Computed values

Crystal	Space group	Case	Functional	Remark	Result	expt.
Ba₄AuZn	No. 123	-	r2SCAN+rVV10	-	Zn quadrupolar coupling magnitude 3.44 MHz; highest nuclear quadrupole resonance frequency of zinc 1.03 MHz	-
BaCu₂GeS₄	No. 152	on the r2SCAN structure	G0W0 from r2SCAN, plus r2SCAN's shift by spin-orbit coupling	-	calculated band gap E_g 2.39 eV	band gap 2.47 eV (powder)
Ba₅BiSbO₂	No. 123	hole transport	r2SCAN + SOC	The undoped crystal's own electrons and holes change the coefficient by 10 μV/K or more up to 10¹⁸ per cm³ at 600 K and up to 10¹⁹ at 900 K, and the second set's often at heavier doping and lower temperature too. Those values, of which some even have their sign reversed, hang on the gap, and on giving electrons and holes the same relaxation time. r2SCAN usually makes a gap too narrow. HSE06 gives these bands a gap of 0.52 eV	maximum PF/τ at 600 K with a Seebeck coefficient of at least 100 μV/K in magnitude 11 ×10¹⁰ W/(m K² s)	-
PbBi₄Te₇	No. 164	conduction electrons	r2SCAN + SOC	The undoped crystal's own electrons and holes change the coefficient by 10 μV/K or more up to 10¹⁹ per cm³ at 300 K, up to 10¹⁹ at 600 K and up to 10²⁰ at 900 K, and the second set's often at heavier doping and lower temperature too. Those values, of which some even have their sign reversed, hang on the gap, and on giving electrons and holes the same relaxation time. r2SCAN usually makes a gap too narrow. HSE06 gives these bands a gap of 0.07 eV	600 K Seebeck coefficient when doped to 1e+18 carriers per cubic centimeter 16 μV K⁻¹; 600 K Seebeck coefficient when doped to 1e+19 carriers per cubic centimeter -38 μV K⁻¹	-
VCo₃	No. 194	-	PBE0	-	E_form -0.07 eV per atom	-
BaY2Te4	Pnma	Gd on Y's site, site 4c at 0.06 0.25 0.39, in the growth that favours it most	r2SCAN+rVV10 with HSE06 band edges	-	formation energy at the VBM for charge state 0 0.00 eV	-
Ac₃AuO₆	No. 10	197Au Mössbauer spectroscopy	r²SCAN	-	Au quadrupole splitting 1.89 mm/s; V_zz at the Au nucleus 17.8 ×10²¹ V/m²; η_Q(Au) 0.15	-
ilmenite-type ZnTiO3	R-3	Cl on O's site, in the growth that favours it most	r2SCAN with HSE06 band edges	further charges may be stable	defect formation energy with E_F halfway between the VBM and CBM 1.04 eV	-
MoNiP₂	No. 194	-	HSE06 + SOC	-	900 K thermoelectric power (TEP) without doping -3 μV K⁻¹	-
Ti2TaO6	P42nm	-	r2SCAN+U	-	hole effective mass in the ab plane 15 m_0; effective hole mass along the crystallographic c axis 2.6 m_0	-
Pt₂RhGe	No. 69	-	r²SCAN	-	η_Q(Rh) 0.03	-
InS	No. 160	-	r2SCAN + SOC	-	conductivity-to-relaxation-time ratio (undoped, a direction, 600 K) 1.6e-05 ×10¹⁸ per Ω m s; intrinsic c-axis conductivity per unit relaxation time (σ_c/τ) at T = 600 K 3.5e-05 ×10¹⁸ per Ω m s	-
LaFeN3	C2/m	-	r2SCAN + SOC	-	MCA constant 0.34 MJ/m³; magneto-crystalline anisotropy energy E_MCA 0.17 meV per magnetic atom	-
AgCuCdSiTe₄	No. 82	Mn_Cu, in the growth that favours it most	r2SCAN+rVV10 with HSE06 band edges	further charges may be stable	formation energy at the VBM for charge state +1 0.12 eV	-
Pd₈AuBi₂	No. 12	197Au Mössbauer spectroscopy	r²SCAN	-	Au quadrupole splitting -0.51 mm/s; V_zz at the Au nucleus -4.66 ×10²¹ V/m²; η_Q(Au) 0.36	-
barite-type BaCrO₄	-	on the r2SCAN structure	G0W0 from r2SCAN	-	calculated E_g^dir 5.10 eV	optical gap 2.63 eV (at an unstated temperature)
monoclinic NiP₂	No. 15	hole transport	HSE06 + SOC	-	(S²σ/τ)_max at T = 300 K 17 ×10¹⁰ W/(m K² s); (S²σ/τ)_max at T = 600 K 56 ×10¹⁰ W/(m K² s); (S²σ/τ)_max at T = 900 K 94 ×10¹⁰ W/(m K² s)	-
Na₃Mg₂IrO₆	No. 12	-	r2SCAN shifted to the HSE06 gap	-	refractive index at 589 nm 1.02	-
Y₃Mg₃IrCu₂	No. 189	193Ir Mössbauer spectroscopy	r²SCAN	-	Ir quadrupole splitting 0.71 mm/s; V_zz at the Ir nucleus 4.59 ×10²¹ V/m²; η_Q(Ir) 0.00	-
Fm3̄m PbSe(100)/P3̄m1 SrMg₂N₂(0001)	-	-	r2SCAN+rVV10 with HSE06 band edges	this method missed its lab check	barrier height for electrons going from SrMg₂N₂ to PbSe -2.58 eV	-
Fe₂Ni	No. 63	-	r2SCAN + SOC	-	MCA constant 0.19 MJ/m³; magneto-crystalline anisotropy energy E_MCA 0.014 meV per magnetic atom; μ₀H_K 0.22 T; dimensionless magnetic hardness (κ) 0.23; upper limit of the energy product 350 kJ/m³	-
ZrPtIn₂	No. 63	-	r²SCAN	-	V_zz at the Pt nucleus 13.8 ×10²¹ V/m²; η_Q(Pt) 0.62	-
zinc blende GaAs	No. 216	Ni_Ga	HSE06	-	ε(-2/-1) − E_v 1.29 eV; E_c − ε(-2/-1) 0.06 eV	GaAs (F-43m): defect level above the valence band 0.2 eV (for Ni, acceptor, Ni2+/Ni3+ level, Ga site, Hall effect and photoionization), defect level below the conduction band 0.4 eV (for Ni, second acceptor, substitutional, listed for 0 K, DLTS)
BaCaIr₂N₂	No. 115	-	r²SCAN	-	V_zz at the Ir nucleus -54.6 ×10²¹ V/m²; η_Q(Ir) 0.05; Ir quadrupolar coupling magnitude 1077 MHz; highest nuclear quadrupole resonance frequency of iridium 539 MHz	-